{"compound": "BaMg2Sb2", "space_group": "I4/mmm", "observed": "BaMg2Sb2 (P-3m1): volume = 31.92 Å³/atom (diffraction)", "method": "PET-MAD-S 1.6 (machine-learned potential)", "mean atomic volume [Å³ per atom]": 30.8}
{"compound": "NbPd3", "space_group": "P6_3/mmc", "method": "DFT-r2SCAN", "e-ph resistivity at 300 K (I ∥ ab) [uOhm cm]": 19.66, "300 K lattice-scattering resistivity along c [uOhm cm]": 44.49, "e-ph coupling constant": 0.410, "electron mean free path at 300 K [nm]": 9.090}
{"compound": "ordered BaHf0.5Ti0.5RhSb2", "space_group": "C222", "method": "DFT-PBEsol", "formation energy per atom [eV per atom]": -0.71}
{"compound": "CoPt3", "space_group": "Pm-3m", "system": "+3% biaxial strain in the (001) plane, other dimensions held", "method": "DFT-r2SCAN", "lowest zone-center optical phonon frequency (negative if imaginary) [cm^-1]": 92.83}